Calculated properties

Formula  Symmetry  lab value  Theory  Remark  Result
CrB-type VB  Cmcm  a = 3.1, b = 8.17, c = 2.98 Å (diffraction, on the paper's own axes), density = 5.6 g/cm³ (orthorhombic, theoretical density)  r2SCAN  -  lattice constant a 3.030 Å; lattice parameter b 8.005 Å; length of lattice vector c 2.957 Å; calculated density 5.718 g cm⁻³; average nearest-neighbour interatomic distance 2.005 Å; min. V–1NN distance 2.224 Å
rhombohedral PdSnF₆  R-3  -  r2SCAN  doubtful: two programs disagree under PBEsol  lattice constant a 5.274 Å